Simulation summary

Sn3 Zn1 in P6$_{3}$/mmc; MS2; calculated band-gap energy 0.0 eV
O6 Se1 W1 in P4/mmm; PBEsol; calculated band-gap energy 0.0 eV
CoNiRhAl in I-4m2; PBE; calculated band-gap energy 0.0 eV
Al1 Ga3 O6 in Cm, +1% strain applied along the [010] axis; HSE06@PBE; calculated band-gap energy 4.5 eV [lab value: Al0.5Ga1.5O3 (alloy, monoclinic beta, C2/m): band gap 5.15 eV (film, XPS energy loss onset)]